First-principles data

Compound	Symmetry	System	Method	Remark	Result	measured
AlGeSe3	P-31m	-	r2SCAN+D4	-	V/N 23.6 Å³ per atom	-
Fe6GaAl5	C2/m	-	r2SCAN	-	volumetric mass density 5.87 g/cc; E_compound − E_competing phases 64 meV per atom; cohesive energy E_c 4.23 eV atom⁻¹; density of states at the Fermi level 0.46 per eV per atom	-
Cu2MgIn2S5	C2221	-	r2SCAN	-	volumetric mass density 4.20 g/cc; E_compound − E_competing phases 12 meV per atom; cohesive energy E_c 3.73 eV atom⁻¹	-
Nb2AlB6	P6/mmm	-	r2SCAN	-	volumetric mass density 5.73 g/cc; E_compound − E_competing phases 64 meV per atom; cohesive energy E_c 6.45 eV atom⁻¹; density of states at the Fermi level 0.23 per eV per atom	-
Sr2Si5N8	Pmn21	-	r2SCAN	-	V/N 12.1 Å³ per atom	-
LiV3O8	P21/m	-	r2SCAN	-	V/N 12.4 Å³ per atom	volume = 11.48 Å³/atom (diffraction)
In28Ga3AsO48	P-1	-	HSEsol	-	volumetric mass density 7.14 g/cc; E_compound − E_competing phases 34 meV per atom	-
MoIr5	Cmmm	(151) surface	r2SCAN	-	surface energy per unit area 2.89 J m-2	-
Nb4MoSn2Si	I4/mcm	(100) surface	r2SCAN	-	surface energy per unit area 1.88 J m-2	-
HfTa3C2	P-3m1	(20-21) facet	r2SCAN	-	work function φ 4.38 eV	-
MgZr2In5	Pbam	-	r2SCAN, for its lowest face	-	γ_s 0.73 J m-2; WF 4.18 eV	-
Y2Ir6B	Fm-3m	-	r2SCAN	-	total magnetic moment per atom 0.00 μ_B/atom	-
ZrAs2	Pnma	-	r2SCAN	-	G 76 GPa; Young's modulus of elasticity 188 GPa	-
Ag2PbP2O7	P-1	-	HSE06	-	theoretical smallest direct band-gap energy E_g,dir 4.30 eV; theoretical fundamental gap including spin–orbit effects 4.01 eV; volumetric mass density 5.61 g/cc; E_compound − E_competing phases -5 meV per atom	-
zinc-blende AlP	F-43m	-	derived from HSE06, and from the study of doping limits (r2SCAN+rVV10, against HSE06's band edges)	-	Fermi energy range ΔE_F between the two doping limits 3.37 eV	-
RbPt2S3	R-3m	-	HSE06	-	formation energy from the elements -0.83 eV atom⁻¹	-
CsAu2Bi2	C2/m	neutral vacancy on the Bi sublattice, bismuth chemical potential at its upper limit	r2SCAN+rVV10	-	formation enthalpy 0.87 eV	-
Zn2SnSiAs4	I-4	Ta incorporated on the Sn sublattice	the study of a defect in HSE06 (with r2SCAN's lattice and size correction)	-	donor level below the CBM (HSE06) 0.97 eV; defect acceptor charge transition level (CTL) relative to E_V from the HSE06 hybrid functional 1.31 eV; HSE06 trap depth of the deepest defect level, relative to the nearest band edge 0.45 eV	-
FeTeSe	P213	-	r2SCAN	-	formation energy from the elements -0.14 eV atom⁻¹	-
PdCr7N16	P-6m2	-	r2SCAN	-	G 131 GPa; Young's modulus of elasticity 310 GPa	-
Y3Ga4	Immm	-	r2SCAN	-	volumetric mass density 5.72 g/cc; E_compound − E_competing phases 1 meV per atom; cohesive energy E_c 4.15 eV atom⁻¹; density of states at the Fermi level 0.45 per eV per atom	-
Li2Ge2O5	Ccc2	-	r2SCAN	-	bulk modulus 70 GPa	-
FeSnF6	P-1	-	r2SCAN+U	-	formation energy from the elements -2.68 eV atom⁻¹	-
Sr3Ga2O6	P21/c	(010) surface	r2SCAN	-	surface energy per unit area 0.69 J m-2	-
EuBr3	Cmcm	-	r2SCAN+rVV10	-	formation energy from the elements -1.85 eV atom⁻¹	formation enthalpy = -753.1 kJ/mol, or -1.951 eV/atom (orthorhombic, 298.15 K)
Tm4Ni3Ga	Pmm2	(001) facet	r2SCAN	on the first side of (001), with the saddle 0.26 eV below the gas	DFT-r2SCAN reaction barrier for NH3 dissociation starting from the free molecule and clean surface 0.00 eV	-
gurimite (Ba3V2O8)	-	-	r2SCAN+rVV10	-	bulk modulus 84 GPa	-
V2O3	C2/c	-	r2SCAN+U	-	theoretical smallest direct band-gap energy E_g,dir 0.88 eV	band gap = 0.6 eV (at an unstated temperature)
NaCa4Ti4NbSi5O25	P1	-	r2SCAN+U	-	total magnetic moment per atom 0.00 μ_B/atom	-
cubic SrTiO3	-	-	HSE06	-	total magnetic moment per atom 0.00 μ_B/atom	-
Ir7TcN16	P1	-	HSE06	-	theoretical bandgap energy 0.86 eV	-
ScTi2N2	C2/m	(001) facet	r2SCAN	-	work function φ 3.04 eV	-